melilite-type Y2Be2GeO7: calculated and measured properties

Volume: calculated: r2SCAN 10.9 Å³/atom | experiment: 10.94 Å³/atom (diffraction)